| Formula | Symmetry | Case | Method | Calculated bandgap energy [eV] | experiment |
|---|---|---|---|---|---|
| Mo3Ni | Pm-3m | using the Fe3Ni cell parameters | GGA-PBEsol | 0.00 | - |
| anatase-type stannic oxide | I41/amd | - | GW (G0W0@PBE) | 3.12 | SnO2 (rutile, P42/mnm): band gap = 3.5 eV |
| ordered FeSe0.25Te0.75 | P4mm | - | PBE+D3(BJ) | 0.00 | - |
| Ag2Se | Fm-3m | +2.4% biaxial strain in the (001) plane | GGA-PBE | 0.00 | unstrained Ag2Se (P212121): band gap = 0.2 eV (polycrystal) |
| MoReS3Se | P3m1 | +1.5% uniaxial strain along [1-100] | r²SCAN | 0.00 | - |
| low cristobalite (silicon dioxide) | - | - | vdW-DF | 5.61 | SiO2 (quartz, P3121): band gap = 9.0 eV (approximate) |
| HfSnSi2O8 | I-4m2 | biaxially strained by +3% in the (110) plane | HSE06@PBE | 3.97 | - |
| In2GeSiO7 | Cm | - | HSE06@PBE | 3.95 | - |
| ordered GaTe0.25Se0.25S0.5 | P3m1 | - | r²SCAN | 0.47 | - |
| MnFe2PtCo8 | Pmm2 | - | r²SCAN | 0.00 | - |
| Pb2TiSnO6 | Fm-3m | - | r²SCAN | 2.98 | - |
| ordered AlP0.25As0.5Sb0.25 | Pmm2 | biaxially strained by +3% in the (001) plane | GW (G0W0@PBE) | 1.42 | - |